DFT results

* L12 Fe3Ga: DFT-PBEsol a-axis lattice constant 3.598 Å [experimental value: a = 3.701 Å (diffraction)]
* Ni8B3C (No. 89): DFT (LDA) DOS near E_F (about ±0.4 eV) 0.625 states/eV per atom
* Pd5Al2 (No. 2): DFT (r2SCAN) a-axis lattice constant 4.549 Å, b lattice parameter 6.673 Å, unit-cell parameter c 7.215 Å
* Mg2CdHgSe4 (No. 8), (010) face, 4.3 Å film: DFT (r2SCAN) EA 3.66 eV
* B4PAs2Sb (No. 160): HISS+SOC average electron effective mass 0.29 m₀
* InSbO4 (Cmmm): DFT-PBEsol cell volume per atom 12.4 A^3/atom
* TaWMoP3 (No. 25), neutral vacancy on the tungsten sublattice (site 1 of 2), 48-atom cell: SOGGA DOS near E_F (about ±0.4 eV) 0.352 states/eV per atom
* Ni2CuAl3 (No. 123): DFT-PBEsol DOS near E_F (about ±0.4 eV) 0.300 states/eV per atom
* Hf2Pd2Au (Cmcm): DFT (r2SCAN) cell volume per atom 17.9 A^3/atom
* V3Te2 (No. 139), sheet, 3 layers: r2SCAN+D3(BJ) (remark: doubtful) cleaving energy 0.64 J/m²
* yttrium tetraboride (No. 127), oxygen incorporated on the boron sublattice (site 1 of 3), 1 in 32: BEEF-vdW DOS near E_F (about ±0.4 eV) 0.155 states/eV per atom
* SrCaSi2N2 (No. 11): DFT (r2SCAN) DOS near E_F (about ±0.4 eV) 0.107 states/eV per atom